DFT results

We ran MACE-MPA-0 (machine-learned potential) on MnFe2Ni [P4/mmm, no. 123] (ε_biax = +1.6% in the (001) plane) and found that its volume is 11.4 Å³ per atom.

When NiAs-type MoN [P63/mmc] is calculated with hybrid DFT (HSE06), the calculated band gap is 0.00 eV. Experiment gives MoN (P63mc) a band gap of 0 eV (a metal, no gap).